First-principles data

compound	space group	system	lab value	method	computed band-gap energy [eV]
ordered In0.5Ga0.5As	#166	-	In0.5Ga0.5As (alloy): band gap 0.8 eV (polycrystal, 100 K, direct, n = 5e16 to 2.5e18 cm-3, photoconductivity)	mBEEF	0.00
ZnGa2STe2Se	#1	-	-	DFT-PBEsol	0.84
BaCaSb	P4/nmm	-	-	HSE12s	0.00
Rb4AuBr3	#65	-	-	r2SCAN0	4.89
SrGeN2O8	#12	-	-	DFT-HSE06	5.06
ordered Hg0.25Zn0.75Se0.5Te0.5	#156	-	-	DFT-HSE06	0.45
ordered AlAs0.8Sb0.2	#119	-	-	DFT-HSE06	1.76
ordered TaMo0.5W0.5N2	#38	-	-	DFT-PBEsol	0.00
Sc3Au2Cu	#123	-	-	DFT-HSE06	0.00
TaMo7	#123	-	-	HISS+SOC	0.00
Li4BaSb2	#166	-	-	DFT-PBEsol	0.45
BaPt2Li4	I4/mmm	-	-	DFT-HSE06	0.00
Na2RbRhCl6	R3	-	-	DD-r2SCANH	5.57
tetragonal PbTiO3	P4mm	+1.5% shear strain between [110] and [001]	-	DFT-HSE06	3.21
Y3NiAg2	#123	-	-	WC	0.00
PbSn4SeTe4	#107	-	-	DFT-HSE06	0.35
ZrHfGeS6	#156	at the lattice parameters of ZrTiGeS6	-	rVV10	0.25
CsK2AsO4	I-42m	at 5 GPa	-	HISS+SOC	6.71
MgTiN2	#166	-	-	DFT-HSE06	1.30
LaAuPb	#186	-	-	DFT-HSE06	0.00
In2AlN3	#156	-1% (0001) biaxial strain	-	M06-HF	7.56
ordered Sc0.75Al0.25N	#12	+1.5% (001) biaxial strain	-	B3LYP	1.76
Y2PdPtAu2Ag2	#21	-	-	DFT-HSE06	0.00
ordered LiSnBr0.5Cl2.5	#1	-	-	HSEsol	4.24
Ba3Cd3SbAs2H3	#146	at the lattice parameters of Ba3Mg3SbAs2H3	-	DFT-HSE06	1.81
ordered Mg0.25Cd0.5Hg0.25Se	#156	-	-	DFT-PBEsol	0.26
CsInBr3	#44	-1.5% (001) biaxial strain	-	DFT-HSE06	3.60
Ga2Al3N3P2	#160	under 2.5 GPa pressure	-	DFT-HSE06	0.00
HfSi5C6	#146	-	-	DD-r2SCANH	2.41
ScVO4	P2/c	at 12 GPa	ScVO4 (I41/amd) at ambient pressure: optical gap 3.49 eV (77 K, lowest band of the luminescence excitation spectrum)	TASK	2.47
RbKS	#216	-	-	DD-RSH-CAM	4.44
Cd2HgSeTe2	#44	-	-	DFT-HSE06	0.85